{"formula": "trigonal Mg₄Sb₂O₉", "sg": "P3̄c1, #165", "xc": "GGA-PBE", "calculated E_g [eV]": 2.71}
{"formula": "orthorhombic NiGe", "xc": "r²SCAN", "volume [Å^3/atom]": 13.3, "observed": "volume = 13.40 Å³/atom (diffraction)"}